When the formation of [MoO₂F₂(OH)]⁻ and H₂O from [MoO₃F(H₂O)]⁻ and HF in aqueous media is calculated with DLPNO-CCSD(T)/CBS//B3LYP-D4 plus ωB97M-V/SMD solvation with no outer waters (remark: not checked against measurements, and ωB97M-V/SMD's mean absolute error on binding constants is 8.1 log units), the log K at 25 °C is 4.0.
When hafnium-site molybdenum in monoclinic hafnium oxide (space group P2₁/c) (most stable configuration of each charge state) is calculated with DFT-r2SCAN (remark: not checked against measurements), the Ω_rel for q = +1 with EF at the valence-band maximum is -4.6 Å^3 and the ΔV_rel (q = +1, EF = EC) is -3.7 Å^3.
We ran r2SCAN+rVV10 on the reaction N-H* + HfCl4 → N-HfCl3* + HCl (first ligand exchange) on amorphous Si3N4 with 4.3 NH2 and 4.3 NH per nm² (1.16 nm² cell) (remark: one patch of a glass that a learned potential made) and found that its zero-point correction to Ea from the adsorbed state is -0.13 eV, its zero-point energy correction to the transition-state energy relative to the separated reactants is -0.07 eV and its change in zero-point energy on adsorption, before reaction is 0.06 eV.
When a Cl atom (in Cl2HMoO; bonded to Mo; one of 2 alike) of reacted MoO2Cl2 (split into Cl2HMoO (with H from the slab, on Si) and O (on Si)) on H/Si(100)-(2×1) (1 ML, one H per dimer atom) (surface coverage 0.85 nm⁻²) is calculated with r2SCAN on r2SCAN+rVV10 geometries (remark: other products may be lower), the atoms-in-molecules (AIM) charge on Cl in the ground state is -0.49 e.
In experiments on TiGeSb (P4/nmm), a = 3.702, c = 8.214 Å (single crystal, 295 K, single-crystal X-ray diffraction). When TiGeSb (space group P4/nmm) is calculated with DFT-r2SCAN, the lattice parameter along the a axis is 3.701 Å and the c-axis lattice parameter is 8.242 Å.
When the complex formed by oxygen-site carbon and oxygen-site carbon in beta-gallium oxide (charge -1, at a 3-fold site of O, Ci but nearly C2h symmetry, local vibrational mode: the only one, mainly a stretch of C-C) is calculated with DFT-r2SCAN (remark: its lab check passed, but had no case like this), the ¹²C→¹³C isotope shift of the harmonic frequency with both defect C atoms substituted is -43.9 cm^-1.
We ran DFT (LDA) on perovskite SrTiO₃ with 1 substitutional Zn_Ti and 1 V_O in 8 formula units (lowest-energy config. found, stress = 0, SG Pm, pseudocubic a ≤ b ≤ c, single domain, 0 K, const. strain) (remark: the same calculation in r2SCAN+rVV10 missed its lab check; functionals disagree over twofold along one direction; the cell is polar, so this may be a frozen ferroelectric's response; omits the quantum motion that keeps real SrTiO3 non-polar) and found that its minimum principal static relative permittivity is 133, its intermediate principal static relative permittivity is 146 and its highest principal value of the static permittivity tensor is 179.
We ran ωB97X-D3(BJ) on gaseous HfCl3I (name: trichloroiodohafnium) and found that its Hirshfeld charge on Hf is 0.58 e, its Hirshfeld partial charge on each chlorine atom is -0.16 e and its Hirshfeld charge on I is -0.10 e.